DFT results

crystal & space group & system & method & remark & result & lab value \\
\hline
Hf$_{2}$Ta$_{3}$Nb$_{2}$C$_{7}$ & I4mm, no. 107 & biaxially strained by -1% in the (001) plane & MACE-MPA-0 (machine-learned potential) & - & strain energy 5.803 meV per atom; mean in-plane stress σ$_{∥}$ (positive = tensile) -8.187 GPa & - \\
alpha-Sn & Fd-3m & - & r2SCAN & - & density of states within about 0.2 eV of the Fermi energy 0.018 states/eV per atom & - \\
rock-salt ScN & Fm-3m & +3% biaxial strain in the (111) plane, other dimensions held & PET-MAD-S 1.6 (machine-learned potential) & without LO-TO splitting & highest optical phonon frequency at Γ 306 cm^-1 & ScN (Fm-3m): highest zone-centre phonon 340.7 cm⁻¹ (film, spectroscopic ellipsometry) \\
BaSrHfSnO6 & Pmmm & - & PBE & - & ΔE$_{f}$ -2.75 eV atom⁻¹ & - \\
BaGaAlTe$_{4}$ & I222, no. 23 & - & PBE & - & CBM effective mass 0.27 mₑ & - \\
GeSi$_{4}$C$_{7}$ & P-6, no. 174 & sheared by +1.5% between the [11-20] and [1-100] axes & PBE+D3(BJ) & doubtful: the gap is so narrow that the bands may be inverted & CBM effective mass 0.07 mₑ & - \\
LuNi$_{4}$Sn & F-43m, no. 216 & biaxially strained by +1% in the (001) plane & PBE & - & calculated density 10.13 g/cc; ⟨d$_{NN}$⟩ 2.606 Å; shortest Ni–neighbor distance in the first coordination shell 2.469 Å; longest center-to-vertex distance in the Ni coordination polyhedron 2.504 Å; strain perpendicular to the (001) plane -1.170 % & - \\
InGa$_{4}$BN$_{6}$ & Cm, no. 8 & - & PBEsol & - & volume per atom 11.0 Å³ per atom & - \\
Mo$_{4}$S$_{4}$SeTe$_{3}$ & Pm, no. 6 & biaxially strained by -0.5% in the (001) plane & r²SCAN+D3(BJ) & doubtful & CBM effective mass 0.71 mₑ & - \\
MnRu & Pm-3m & - & PBEsol & doubtful & density of states within about 0.2 eV of the Fermi energy 0.642 states/eV per atom; average band velocity magnitude at E$_{F}$ 4.938 10⁵ m/s & - \\
InAg$_{7}$O$_{4}$ & C2/m, no. 12 & - & SevenNet-l3i5 (machine-learned potential) & doubtful: it relaxed to a cell whose proportions differ from the given one's by over 8% & G$_{VRH}$ 4.59 GPa; polycrystalline Young's modulus (Hill) 13.18 GPa; Poisson's ratio from the Hill-averaged bulk and shear moduli 0.435; aggregate compressional wave velocity V$_{P}$ 2.417 km/s; polycrystalline shear wave velocity 0.820 km/s; Debye temperature derived from elastic moduli 104.2 K & - \\
Ta5NbN6 & Cm & -3% uniaxial strain along [010] & r2SCAN & doubtful & density of states within about 0.4 eV of the Fermi energy 0.100 states/eV per atom & - \\
WS$_{2}$ (tungsten disulfide) & P2$_{1}$/c, no. 14 & under uniaxial strain of -2% in the [001] direction & PBEsol & - & a 6.065 Å; unit cell dimension b 5.990 Å; lattice parameter c 6.059 Å; calculated density 8.308 g/cc; ⟨d$_{NN}$⟩ 2.348 Å; shortest S–neighbor distance in the first coordination shell 2.319 Å & unstrained WS2 (hexagonal, P63/mmc): density 7.5 g/cm³ (298 K) \\
Ni6AlBi & Pmm2 & - & PET-OMat-S (machine-learned potential) & - & ΔE$_{f}$ -0.09 eV atom⁻¹ & - \\
HfTi3O8 & Fmm2 & at 3 GPa & PBEsol & - & a 6.021 Å; unit cell dimension b 14.10 Å; lattice parameter c 14.35 Å; calculated density 2.455 g/cc; ⟨d$_{NN}$⟩ 1.797 Å; average distance from the Ti site to its 4 nearest neighbors 1.789 Å & - \\
Mg$_{2}$Sn$_{2}$As$_{3}$ & R3m, no. 160 & biaxially strained by -3% in the (10-10) plane & PET-OMAD-S (machine-learned potential) & - & volume per atom 22.1 Å³ per atom & - \\